Calculated properties

Crystal; Symmetry; System; Method; Remark; Result; experiment
Tl4In2Se5; P31m; (11-20) surface; r2SCAN+rVV10; -; surface energy 0.42 J/m²; -
CaMnBeP2; P4/nmm, #129; (001) surface plane; r²SCAN; may be polar; surface energy 1.42 J/m²; -
Zn3MoO6; P2, #3; -; r²SCAN; -; volume 11.5 Å³ per atom; -
BiInSe2; C2/m, #12; (111) surface plane; r2SCAN+rVV10; -; surface energy 0.35 J/m²; -
MnRhAl2; I4/mmm, #139; -; PBEsol; -; formation energy -0.56 eV per atom; -
BaTmCuFeO5; P4mm, #99; (102) surface plane; r2SCAN+U; -; surface energy 1.11 J/m²; -
tetragonal perovskite bismuth cobaltate; -; -; r2SCAN+U; -; bulk modulus 89 GPa; -
ZnMn2SiS5; Cmm2; -; r²SCAN; -; "density 3.13 g/cm³; energy above competing phases 11 meV/atom; cohesive energy 4.00 eV/atom"; -
Mn2Zn3Sb4; P3m1; -; r2SCAN+rVV10; -; net magnetic moment 0.90 μB per atom; -
CrV3O6; P1; double counting: fixed, bands: r2scan, kelvin: 600; r2SCAN+DMFT at 600 K with a fixed double counting, paramagnetic; -; "paramagnet's gap by DMFT 0.0 eV; paramagnet's largest lasting local moment along one axis by DMFT 2.83 μB; largest instantaneous local moment along one axis by DMFT 3.01 μB"; -
manganese(II) tellurite; Pnma, #62; start: HSE06; DFT (HSE06); -; band gap of the HSE06 run from which G0W0 starts 3.97 eV; -
Be2SiC2; P63mc; -; r2SCANh; -; volume 8.4 Å³ per atom; -
chlorine azide; Pbcm, #57; -; HSE06+D3; -; "computed least direct gap 3.84 eV; density 1.57 g/cm³; energy above competing phases 853 meV/atom"; -
Sr3Tc4O12; Im-3m; (211) surface; r²SCAN; -; surface energy 1.42 J/m²; -
Mn2RuAl2Ge; P4/mmm; -; r²SCAN; -; "largest atomic moment 3.20 μB; magnetisation 0.00 T; size of the spin polarisation at Fermi level 0.00 %; lead of parallel spins over the best other order -193 meV per magnetic atom"; -
HfAl3Si; Pmma; -; r²SCAN; -; net magnetic moment 0.00 μB per atom; -
Co2Hf2NbN5; P6_3/mmc, #194; -; r²SCAN; -; "largest atomic moment 2.08 μB; magnetisation 0.00 T; lead of parallel spins over the best other order -33 meV per magnetic atom"; -
GeV2S5; R-3m, #166; -; r2SCAN+rVV10; the magnetic order is undecided; net magnetic moment 0.50 μB per atom; -
MgIrAs2Se6; P2_1/m, #11; -; r2SCAN+rVV10; -; computed band gap 0.00 eV; -
YW2O6; C2/m, #12; -; r2SCAN+U; -; volume 13.4 Å³ per atom; -
palladium ditelluride; P6_3mc, #186; -; r²SCAN; -; volume 26.4 Å³ per atom; PdTe2 (P-3m1): volume 23.90 Å³/atom (113 K, diffraction)
NbMn2Co3B3; Pmma, #51; -; r²SCAN; -; volume 10.0 Å³ per atom; -
PbBiOF3; P4/nmm, #129; -; r²SCAN; -; "shear modulus 31 GPa; Young's modulus 83 GPa"; -
SmPtGeBr7; C2/m, #12; -; r2SCAN+rVV10; -; volume 28.6 Å³ per atom; -